## AgSnSiP3 (P1, #1)
HSE06 hybrid DFT results
calculated band gap: 0.23 eV

## Ba2La2CoTe2O12 (R-3)
DFT (PBEsol) results
remark: doubtful: the gap is so narrow that the bands may be inverted
mean electron effective mass: 4.31 m_e

## Ba4BiSe2 (I4_1/amd, #141), neutral Bi self-interstitial, 28-atom cell
r2SCAN meta-GGA results
largest shift of a host atom: 3.629 Å

## In3Se2S2 (C2/m, #12), (110) face, 11.1 Å film
BEEF-vdW results
remark: doubtful: it includes the strain energy of another functional's geometry
surface energy: 0.38 J/m2

## LaPdGeP (P4/nmm, #129), (100) face, 10.4 Å film
DFT (PBEsol) results
surface energy: 1.26 J/m2

## BaCaAs2 (P-6m2), (11-20) surface, 7.1 Å film
DFT (PBEsol) results
remark: doubtful: the cells may differ in a second way, such as a distortion that only some of them made, so their differences needn't come from the stated change
surface energy: 0.82 J/m2

## Mn3Ge (P63/mmc)
r2SCAN meta-GGA results
density of states within about 0.4 eV of the Fermi level: 0.710 states/eV per atom
spin polarisation near the Fermi level: -29.54 %
largest spin moment on one atom: 3.583 μB
measured: ordered moment = 2.5 μB (for Mn, roughly, at 100 K, by neutron diffraction, on a powder)

## Sc15MoN16 (Im-3m)
r2SCAN meta-GGA results
lattice constant a: 8.950 Å